Simulation summary

At the PET-OMat-S (machine-learned potential) level, HfTaAlC (P-3m1) (remark: without LO-TO splitting) shows a top zone-centre optical mode of 640 cm-1.
At the PET-OMat-S (machine-learned potential) level, In2Cu (Fm-3m) (remark: without LO-TO splitting) shows a top zone-centre optical mode of 139 cm-1.
According to MACE-MPA-0 (machine-learned potential), Nb2Se5 (Pmm2) (remark: without LO-TO splitting) has a top zone-centre optical mode of 215 cm-1.
According to PBEsol, a nanosheet of GeSe (remark: without LO-TO splitting) has a top zone-centre optical mode of 238 cm-1.
According to PBE, SiGe (Pmma) (-1% biaxial strain in the (001) plane) (remark: without LO-TO splitting) has a top zone-centre optical mode of 474 cm-1. Measurements on Si0.5Ge0.5 (diamond-type random alloy, Fd-3m) find a highest zone-centre phonon of 490 cm⁻¹ (film, 300 K, Raman scattering).
At the SevenNet-l3i5 (machine-learned potential) level, Na4H3F (P4/mmm) (+1.5% shear strain between [110] and [001]) (remark: without LO-TO splitting) shows a top zone-centre optical mode of 940 cm-1.
According to LDA, MoOs2Al (Fm-3m) (remark: without LO-TO splitting) has a top zone-centre optical mode of 320 cm-1.
According to PET-OMat-S (machine-learned potential), ZnO (F-43m) (+3% biaxial strain in the (111) plane) (remark: without LO-TO splitting) has a top zone-centre optical mode of 346 cm-1. In experiments on ZnO (P63mc), the highest zone-centre phonon is 552 cm⁻¹ (the silent B1 mode, at 10 K, by inelastic neutron scattering, on a single crystal).
At the PBEsol level, In2Te5 (I4/m) (remark: without LO-TO splitting) shows a top zone-centre optical mode of 187 cm-1.
At the PBE+D3(BJ) level, W3MoS8 (P-6m2) (-1.5% biaxial strain in the (0001) plane) (remark: without LO-TO splitting) shows a top zone-centre optical mode of 473 cm-1.
At the r2SCAN level, GeSi7 (R3m) (on the lattice of SnSi7) (remark: without LO-TO splitting) shows a top zone-centre optical mode of 478 cm-1.
According to MACE-MPA-0 (machine-learned potential), Sr2SbPO6 (Fm-3m) (remark: without LO-TO splitting) has a top zone-centre optical mode of 746 cm-1.
According to PET-OMat-S (machine-learned potential), Sn3Si7 (R3m) (remark: without LO-TO splitting) has a top zone-centre optical mode of 466 cm-1.
According to SevenNet-0 (machine-learned potential), HfVNb2N4 (P2/m) (remark: without LO-TO splitting) has a top zone-centre optical mode of 537 cm-1.
According to PW91, wurtzite CdSe (+1.6% biaxial strain in the (0001) plane, other dimensions held) (remark: without LO-TO splitting) has a top zone-centre optical mode of 176 cm-1.
According to PET-OMat-S+D3(BJ) (machine-learned potential), BeGa2O4 (P21/m) (remark: without LO-TO splitting) has a top zone-centre optical mode of 831 cm-1.
According to PET-OMat-S (machine-learned potential), Pd3AuCu4 (Pmm2) (remark: without LO-TO splitting) has a top zone-centre optical mode of 226 cm-1.
According to SevenNet-0 (machine-learned potential), LaYFe2O6 (P4/mmm) (remark: without LO-TO splitting) has a top zone-centre optical mode of 708 cm-1.
According to SevenNet-l3i5 (machine-learned potential), MgZnCl4 (Cmmm) (remark: without LO-TO splitting) has a top zone-centre optical mode of 315 cm-1.
According to WC, Al3P2As (P3m1) (remark: without LO-TO splitting) has a top zone-centre optical mode of 434 cm-1.
At the PET-OMat-S (machine-learned potential) level, SnSi3 (P-4m2) (+0.75% uniaxial strain along [110]) (remark: without LO-TO splitting) shows a top zone-centre optical mode of 444 cm-1.
According to PET-OMat-S (machine-learned potential), Zr3CN2 (Immm) (remark: without LO-TO splitting) has a top zone-centre optical mode of 565 cm-1.
According to LDA, a nanosheet of BiSbSe3 (+2.4% biaxial strain in its plane) (remark: without LO-TO splitting) has a top zone-centre optical mode of 194 cm-1.
At the r2SCAN level, a nanosheet of TiSnSe4 (+1.5% biaxial strain in its plane) (remark: without LO-TO splitting) shows a top zone-centre optical mode of 265 cm-1.